DFT-HSE06 predicts that BaNaH₃ [Imma] has a calculated band gap of 3.42 eV.
r²SCAN+rVV10 gives MoNbSe₄ [Pm] a calculated band gap of 0.15 eV.
DFT-HSE06 predicts that lithium zinc thiophosphate [I-4] has a calculated band gap of 3.80 eV. As measured, it has a band gap of 3.38 eV (powder, optical gap).
DFT-HSE06 gives ordered AgIn₀.₅Al₀.₅Se₂ [P222₁] a calculated band gap of 1.57 eV.
GW (G₀W₀@HSE06) predicts that PtBaKF₇ [P1] has a calculated band gap of 7.57 eV.
DFT-HSE06 gives KCl₂ [R-3m] a calculated band gap of 4.00 eV.
DFT-PBE predicts that Mn₂Re [Cmcm] has a calculated band gap of 0.00 eV.
PBE0 gives Mg₂K₃F₇ [I4/mmm] a calculated band gap of 9.64 eV.
DFT-HSE06 predicts that B3 zinc oxide has a calculated band gap of 2.41 eV. In the lab, ZnO (F-43m) shows a band gap of 3.27 eV (zinc blende).
PBE0 predicts that ScLiCs₂Cl₆ [Fm-3m] has a calculated band gap of 6.18 eV.
r²SCAN+rVV10 predicts that Mo₂KO₄ [P-1] has a calculated band gap of 0.26 eV.
r²SCAN+rVV10 gives TlCdZr₄ [I4₁/amd] a calculated band gap of 0.00 eV.